Computed values

crystal & symmetry & method & V/N [Å³/atom] & measured \\
\hline
SnNaRbF₆ & Pbcn, #60 & r2SCAN+rVV10 & 15.6 & volume = 16.30 Å³/atom (diffraction) \\
DyReSi2 & Cmcm & r2SCAN & 17.8 & - \\
YBr₄O₃Cl & P1̄, #2 & r2SCAN+rVV10 & 22.5 & - \\
ScRh4Ir & C2/m & r2SCAN & 14.5 & - \\
CsAgTe & P63/mmc & r2SCAN+rVV10 & 36.6 & - \\
TaO2(ClO2) & Pc & r2SCAN+rVV10 & 14.3 & - \\
K2GeBr6 & Fm-3m & r2SCAN & 31.4 & - \\
HfSc₂As₂Te & P6₃/mmc, #194 & r2SCAN & 21.6 & - \\
AgAuSe₂O₈ & P1̄, #2 & r2SCAN+rVV10 & 13.5 & - \\
Zn₃Ni₂Ge & Fd3̄m, #227 & r2SCAN & 13.0 & - \\
ZnSrO₂ & Pnma, #62 & HSE06 & 13.8 & volume = 13.90 Å³/atom (diffraction) \\
Mg5Rh8As3 & Pm-3m & r2SCAN & 14.2 & - \\
BaBH₄I & R3m, #160 & r2SCAN & 18.3 & - \\
LaLiGeSe₄ & Ama2, #40 & r2SCAN+rVV10 & 25.4 & - \\
AuAg₃I₄ & P4̄3m, #215 & r2SCAN+rVV10 & 34.1 & - \\
CdBaSbH & P3m1, #156 & r2SCAN & 26.1 & - \\